Na3GaP2O8 (C2/m); SevenNet-0+D3(BJ) (machine-learned potential); average volume per atom: 11 Å³/atom; vs lab value: Na3GaP2O8 (P-1): volume 12.20 Å³/atom (293 K, diffraction)
rhombohedral AuBa$_2$BrO$_2$ (R$\bar{3}$m); HSE; theoretical minimum vertical band gap: 3.553 eV
triclinic K$_2$SSb$_2$SeTe$_2$ (P1); GGA-PBEsol; electron effective mass: 0.40 m_e
tetragonal Ag$_2$Al$_2$La (I4/mmm), under an applied pressure of 6 GPa; OFR2; electronic density of states near the Fermi level (within about 0.2 eV): 0.607 states/eV per atom